First-principles data

| formula | symmetry | system | functional | volume [Å³ per atom] | experiment |
|---|---|---|---|---|---|
| RuCo2Ni2Si10 | R3m | - | SCAN | 13.0 | - |
| Sn2C3Si3 | P3m1 | - | DFT (PBE) | 16.1 | - |
| Al2NiW | Fm-3m, no. 225 | - | DFT (r2SCAN) | 13.6 | - |
| La5Sn3 | P63/mcm | +2% biaxial strain in the (10-10) plane | DFT (PBEsol) | 33.6 | - |
| TiSc2SrO6 | R32, no. 155 | - | DFT (PBEsol) | 12.4 | - |
| MgSnN2 | P3m1 | - | PBEsol+D3(BJ) | 14.1 | - |
| Ca3CTe | Pm-3m | -2.25% uniaxial strain along [001] | TPSS | 25.1 | - |
| BiZnK4As | R3m, no. 160 | - | PET-OMAD-S (machine-learned potential) | 39.5 | - |
| AlFeBi2O6 | R3, no. 146 | - | DFT (PBE) | 12.3 | - |
| Al3InB2N6 | Cm, no. 8 | - | DFT (PBEsol) | 11.7 | - |
| tetragonal BaTiO3 | P4mm | - | DFT (PBEsol) | 12.8 | volume 12.85 Å³/atom (diffraction) |
| TiSmO2S | P4/mmm, no. 123 | - | MACE-MPA-0 (machine-learned potential) | 14.8 | - |